First-principles data

With r2SCAN, we obtain for CaScMg4 (space group F-43m) a modulus of rigidity of 25.6 GPa, a Young's modulus E of 63.2 GPa, a transverse contraction ratio of 0.23, a density of 1.97 g cm⁻³, an inverse volume compressibility of 39.4 GPa and an elastic anisotropy index Aᵁ of 0.44. Calculations on orthorhombic potassium magnesium chloride with r2SCAN yield a calculated band-gap energy of 5.59 eV. With r2SCAN+rVV10, we obtain for Ba2PtAuN (space group P4/mmm) a modulus of rigidity of 31.0 GPa, a Young's modulus E of 81.0 GPa, a transverse contraction ratio of 0.31, a density of 9.07 g cm⁻³, an inverse volume compressibility of 63.6 GPa and an elastic anisotropy index Aᵁ of 1.8. Calculations on CaPd6Bi6 (space group Immm) with r2SCAN yield an ε2^inter(0.5 eV) of 87, an ε2^inter(0.75 eV) of 46, an ε2^inter(1 eV) of 39, an ε2^inter(1.25 eV) of 38, an ε2^inter(1.5 eV) of 29 and an ε2^inter(2 eV) of 24. With r2SCAN, we obtain for Mg2FeRh4Sn (space group P4/mmm) a C11 of 297 GPa, a C12 of 92.0 GPa, a C13 of 118 GPa, a C33 of 277 GPa, a C44 of 104 GPa and a C66 of 77.0 GPa. With r2SCAN, we obtain for GdCr2Al20 (space group Fd-3m) an EFG Vzz (Gd) of 0.00 ×10²¹ V/m², an EFG Vzz (Cr) of -1.71 ×10²¹ V/m², a ηQ(Cr) of 0.00, a modulus of the chromium nuclear quadrupole coupling e²Qq/h of 6.21 MHz and a highest pure quadrupole resonance frequency of chromium of 3.10 MHz. With r2SCAN+U, we obtain for K5Pu3O12 (space group P-62m) an occupation n_2p per O atom of 4.6 and an occupied O 2p band centre relative to EF of -3.27 eV. Calculations on RbSrRhF6 (space group Imma) with r2SCAN yield an electron DOS mass mde of 3.0 m₀, an effective conduction band density of states (300 K) of 1.3e+20 cm^-3, an energy separation between the two lowest conduction bands of 1.21 eV, a DOS effective mass m*_DOS (holes) of 38 m₀, an effective valence band density of states (300 K) of 5.9e+21 cm^-3 and an energy offset between the first and second valence bands of 0.00 eV. Calculations on Rb6SrBr8 (space group R-3) with HSE06 yield a calculated band-gap energy of 5.35 eV. With r2SCAN+rVV10, we obtain for Ag2PbPuBr8 (space group P-1) a formation energy relative to the convex hull of 33 meV/atom, a cohesive energy of 3.12 eV/atom, a density of 5.80 g cm⁻³ and a ΔEf with SOC of -1.021 eV/atom. Calculations on CaCrTeO6 (space group P-31c) with r2SCAN yield a modulus of the oxygen nuclear quadrupole coupling e²Qq/h of 6.06 MHz and a highest pure quadrupole resonance frequency of oxygen of 1.66 MHz. Calculations on HfCo5 (space group F-43m) with r2SCAN yield a compression modulus of 180 GPa. Calculations on YOF (space group Pnma) with HSE06 yield a calculated minimum direct band gap of 7.25 eV and a calculated band gap with SOC of 7.20 eV. Measurements on YOF (R-3m) find a band gap of 7.2 eV (powder). With r2SCAN, we obtain for Ba4PuN5 (space group I4) an electron effective mass along [001] of 5.3 m₀. With r2SCAN, we obtain for Mg2NiRhGe2 (space group Ibam) a modulus of the germanium nuclear quadrupole coupling e²Qq/h of 19.5 MHz and a highest pure quadrupole resonance frequency of germanium of 3.24 MHz. With r2SCAN shifted to the HSE06 gap, we obtain for PdRhGeO6 (space group P42nm) a calculated absorption onset energy minus bandgap of 0.06 eV, a photon energy at which the direct absorption coefficient reaches 10 μm⁻¹ of 1.60 eV, an α_direct at λ = 589 nm of 15 per μm and an ideal solar conversion efficiency of a 0.5 micron thick PV cell without phonon-assisted absorption of 29.7 %.